First-principles data

[r2SCAN+U+rVV10] sodium strontium manganese bromide (Na₂SrMnBr₆) (R3, no. 146): μ_0M_s = 0.20 T
[r2SCAN] ScAm(BO₃)₂ (R-3, no. 148): μ_0M_s = 0.61 T
[r2SCAN] sodium lithium ruthenium oxide (NaLi₂Ru₆O₁₂) (P-6, no. 174): μ_0M_s = 0.050 T, spin polarization of the density of states at the Fermi level = -32 %
[r2SCAN] cerium cobalt arsenide (CeCo₂As₂) (I4/mmm, no. 139): μ_0M_s = 0.20 T, spin polarization of the density of states at the Fermi level = -33 %; vs experimental value: saturation moment per atom = 0.2 μB (single crystal, 2 K, magnetization against field)
[r2SCAN+U] MnIn(BF₄)F₂ (C2, no. 5): μ_0M_s = 0.36 T
[r2SCAN+rVV10] cesium sodium americium bromide (Cs₂NaAmBr₆) (Fm-3m, no. 225): μ_0M_s = 0.19 T
[r2SCAN] La₃EuO₄Cl₄ (Pmm2, no. 25): μ_0M_s = 0.30 T
[r2SCAN+U] sodium lithium molybdenum fluoride (NaLiMoF₆) (C2/c, no. 15): μ_0M_s = 0.20 T
[r2SCAN] Ce-Ir compound Ce₂Ir₇ (R-3m, no. 166): μ_0M_s = 0.017 T, spin polarization of the density of states at the Fermi level = 4 %
[r2SCAN] Y-Ni-Ga compound YNi₆Ga₆ (Immm, no. 71): μ_0M_s = 0.026 T, spin polarization of the density of states at the Fermi level = 14 %
[r2SCAN+U] Zn2V3O8 (P63mc): μ_0M_s = 0.26 T
[r2SCAN] copper zinc fluoride (CuZn₂F₆) (P2₁/c, no. 14): μ_0M_s = 0.11 T
[r2SCAN+U] SrCeO₂I (Cmcm, no. 63): μ_0M_s = 0.096 T
[r2SCAN+U] Cr2VO6 (Pbcn): μ_0M_s = 0.63 T, spin polarization of the density of states at the Fermi level = 100 %
[r2SCAN] La₂YB₁₀O₁₉ (C2, no. 5): μ_0M_s = 0.035 T, spin polarization of the density of states at the Fermi level = 100 %
[r2SCAN+rVV10] Ba3PdAs (P21/c): μ_0M_s = 0.048 T, spin polarization of the density of states at the Fermi level = 55 %